Calculated properties

When niobium molybdenum sulfide (NbMoS4) (P-6m2, hexagonal) (-0.5% [1-100] uniaxial strain) is calculated with PBE+D3(BJ), the density of states within about 0.2 eV of the Fermi level is 0.427 states/eV per atom.
Experimentally, FeO (Fm-3m) has an ordered moment of 4.03 μB (for Fe, for the composition Fe₀.₉₉O, at 8 K, by neutron diffraction, on a powder). When wüstite (FeO) (-1% (001) biaxial strain) is calculated with PBE, the density of states within about 0.2 eV of the Fermi level is 0.642 states/eV per atom, the mean Fermi velocity is 3.185 10⁵ m/s, the spin polarisation near the Fermi level is -90.78 % and the largest spin moment on one atom is 3.575 μB.
We ran PBE+D3(BJ) on RbLiAu2 intermetallic (P4/mmm, tetragonal) (under 4 GPa) and found that its density of states within about 0.2 eV of the Fermi level is 0.223 states/eV per atom.
We ran LDA on Ga5NSb4 (P4/mmm, tetragonal) (remark: doubtful) and found that its density of states within about 0.2 eV of the Fermi level is 0.412 states/eV per atom.
We ran LDA on L12 Pb3La (Pm-3m, cubic) (+2% biaxial strain parallel to (001), zero out-of-plane strain) and found that its density of states within about 0.2 eV of the Fermi level is 0.674 states/eV per atom, its energy relative to the unstrained cell is 8.177 meV/atom and its mean in-plane stress, positive in tension is 2.337 GPa.
We ran TPSS on NbZrO4 (P4/mmm) (+3.6% uniaxial strain along [110], other dimensions held) and found that its density of states within about 0.2 eV of the Fermi level is 0.730 states/eV per atom.
When cobalt palladium oxide (CoPdO2) (R-3m, rhombohedral) (with the lattice vectors of CoNiO2) is calculated with PBEsol, the density of states within about 0.2 eV of the Fermi level is 0.890 states/eV per atom, the mean Fermi velocity is 1.549 10⁵ m/s, the spin polarisation near the Fermi level is -49.71 % and the largest spin moment on one atom is 0.472 μB.
When cobalt palladium nickel silicide (CoPd3Ni2Si3) (P3m1, trigonal) is calculated with TPSS, the density of states within about 0.2 eV of the Fermi level is 0.420 states/eV per atom.